Ta3Mo [P4/mmm], -1.5% isotropic strain within the (001) plane
functional: DFT-LDA
remark: without LO-TO splitting
top zone-centre optical mode: 207 cm-1

FeCoNi2 [R-3m]
functional: EAM (force field)
remark: without LO-TO splitting
top zone-centre optical mode: 308 cm-1

RbLaSi4 [Pmmm]
functional: PET-OMat-S (machine-learned potential)
remark: without LO-TO splitting
top zone-centre optical mode: 459 cm-1

InGaAsSb [R3m], +3.6% isotropic strain within the (0001) plane
functional: revPBE
remark: without LO-TO splitting
top zone-centre optical mode: 199 cm-1

In3PAsBi [Pm]
functional: MACE-MPA-0 (machine-learned potential)
remark: without LO-TO splitting
top zone-centre optical mode: 278 cm-1

Ba2LiSbO4 [P4/mmm]
functional: SevenNet-0 (machine-learned potential)
remark: without LO-TO splitting
top zone-centre optical mode: 569 cm-1

InAl2P3 [Pmm2]
functional: DFT (PBE)
remark: without LO-TO splitting
top zone-centre optical mode: 433 cm-1

Ba2ZnTeO6 [Fm-3m]
functional: PET-OMAD-S (machine-learned potential)
remark: without LO-TO splitting
top zone-centre optical mode: 663 cm-1

TiMoN2 [Pmm2]
functional: DFT (PBEsol)
remark: without LO-TO splitting
top zone-centre optical mode: 629 cm-1

B4AsN3 [P-43m]
functional: DFT-LDA
remark: without LO-TO splitting
top zone-centre optical mode: 1155 cm-1

Hg2CdSeTe2 [I-4m2]
functional: SevenNet-l3i5 (machine-learned potential)
remark: without LO-TO splitting
top zone-centre optical mode: 144 cm-1

rutile SnO2 [P42/mnm]
functional: SevenNet-l3i5 (machine-learned potential)
remark: without LO-TO splitting
top zone-centre optical mode: 724 cm-1
expt.: highest zone-centre phonon = 781 cm⁻¹ (Raman)

Heusler MnCo2Si [Fm-3m]
functional: SevenNet-l3i5 (machine-learned potential)
remark: without LO-TO splitting
top zone-centre optical mode: 303 cm-1

hcp Ag [P6_3/mmc]
functional: PET-OMat-S (machine-learned potential)
remark: without LO-TO splitting
top zone-centre optical mode: 158 cm-1

Al2S3 [R-3c]
functional: PET-OMat-S (machine-learned potential)
remark: without LO-TO splitting
top zone-centre optical mode: 392 cm-1

TaRuN2 [P3m1]
functional: PET-MAD-S 1.6 (machine-learned potential)
remark: without LO-TO splitting
top zone-centre optical mode: 662 cm-1

MgO, +1.6% (111) biaxial strain, out-of-plane dimension fixed
functional: DFT (PBE)
remark: without LO-TO splitting
top zone-centre optical mode: 343 cm-1
expt.: unstrained MgO (rocksalt, Fm-3m): highest zone-centre phonon = 401 cm⁻¹ (powder, IR absorption)

NbSiC2 [P3m1]
functional: MACE-MPA-0 (machine-learned potential)
remark: without LO-TO splitting
top zone-centre optical mode: 680 cm-1

fluorite-type SrF2
functional: revPBE
remark: without LO-TO splitting
top zone-centre optical mode: 260 cm-1
expt.: highest zone-centre phonon = 383 cm⁻¹ (fluorite, 300 K)

PbGe2SiO8 [Pmmm]
functional: DFT (PBE)
remark: without LO-TO splitting
top zone-centre optical mode: 829 cm-1

PbHgS2 [I4/mcm]
functional: PET-OMAD-S (machine-learned potential)
remark: without LO-TO splitting
top zone-centre optical mode: 258 cm-1

Ba2CaTi3O9 [Cmm2]
functional: rigid-ion Morse (force field)
remark: doubtful; without LO-TO splitting
top zone-centre optical mode: 734 cm-1

NiAs-type TiAs [P63/mmc]
functional: DFT (PBEsol)
remark: without LO-TO splitting
top zone-centre optical mode: 283 cm-1

CuAu-ordered Ga2SbAs [P-4m2]
functional: PET-OMat-S (machine-learned potential)
remark: without LO-TO splitting
top zone-centre optical mode: 231 cm-1

CaZnO2 [I4_1/amd]
functional: rigid-ion Morse (force field)
remark: without LO-TO splitting
top zone-centre optical mode: 608 cm-1

Ga2AlBAs4 [P3m1]
functional: DFT (PBEsol)
remark: without LO-TO splitting
top zone-centre optical mode: 589 cm-1

Mg2AgSn2 [I4_1/amd]
functional: SevenNet-0 (machine-learned potential)
remark: doubtful: it relaxed to a cell whose proportions differ from the given one's by over 8%; without LO-TO splitting
top zone-centre optical mode: 205 cm-1

Li2CdGe [Fm-3m]
functional: PET-OMat-S (machine-learned potential)
remark: without LO-TO splitting
top zone-centre optical mode: 313 cm-1

Cs2PtCl6 [Fm-3m], +0.75% strain applied along the [001] axis
functional: DFT (PBE)
remark: without LO-TO splitting
top zone-centre optical mode: 317 cm-1
expt.: unstrained Cs2PtCl6 (Fm-3m): highest zone-centre phonon = 338.9 cm⁻¹ (low-temperature Raman)

RuSi2 [Fm-3m], at the lattice parameters of NiSi2
functional: SevenNet-0 (machine-learned potential)
remark: without LO-TO splitting
top zone-centre optical mode: 304 cm-1

YAlO3 [R-3c], +0.5% biaxial strain in the (0001) plane
functional: DFT (PBEsol)
remark: without LO-TO splitting
top zone-centre optical mode: 754 cm-1

CdZnTe2 [P-4m2], +1.2% isotropic strain within the (110) plane
functional: bond-order (force field)
remark: without LO-TO splitting
top zone-centre optical mode: 233 cm-1